Computed values

Calculations on ZrSeTe (No. 156) with rVV10 yield an average volume per atom of 28.8 Å3/atom.
With PET-OMat-S (machine-learned potential), we obtain for CuIrS2 (R-3m) an average volume per atom of 18.7 Å3/atom.
With PET-OMAD-S+D3(BJ) (machine-learned potential), we obtain for MgSnSSe (C2/m) an average volume per atom of 21.2 Å3/atom.
With r2SCAN, we obtain for TbNaO₂ (No. 141) an average volume per atom of 13.8 Å3/atom.
With HSE06, we obtain for TaTiN (No. 129) an average volume per atom of 12.6 Å3/atom.
With r2SCAN+SOC, we obtain for Al₃PtBa (No. 107) an average volume per atom of 22.1 Å3/atom.
With r2SCAN, we obtain for RbK2ReO4 (I-4) (-0.8% biaxial strain in the (001) plane) an average volume per atom of 19.3 Å3/atom.
With BLYP, we obtain for SnLa₃O (No. 44) an average volume per atom of 30.0 Å3/atom.
With HSE06, we obtain for Al₄Cu₂Pt (No. 65) an average volume per atom of 14.7 Å3/atom.
With PET-OMAD-S (machine-learned potential), we obtain for ordered Ge₀.₂₅Si₀.₇₅ (No. 115) (+1.5% biaxial strain in the (001) plane) an average volume per atom of 20.9 Å3/atom.
With r2SCAN+D4, we obtain for H₃BOF₄ (No. 2) (at 1.5 GPa) an average volume per atom of 8.3 Å3/atom. As measured, H3BOF4 (P-1) at ambient pressure has a volume of 9.84 Å³/atom (diffraction).
With HSE06, we obtain for Au₃Nb₂ (No. 69) an average volume per atom of 17.3 Å3/atom.